DFT results

We ran SevenNet-l3i5 (machine-learned potential) on monoclinic Hf2PbSi3N8 (Pm) and found that its V/N is 13.6 Å³/atom.
Measurements on Mg3Au (P63/mmc) find a volume of 19.72 Å³/atom (diffraction). When hexagonal Mg3Au (P63/mmc) is calculated with GGA-PBE, the V/N is 20.5 Å³/atom.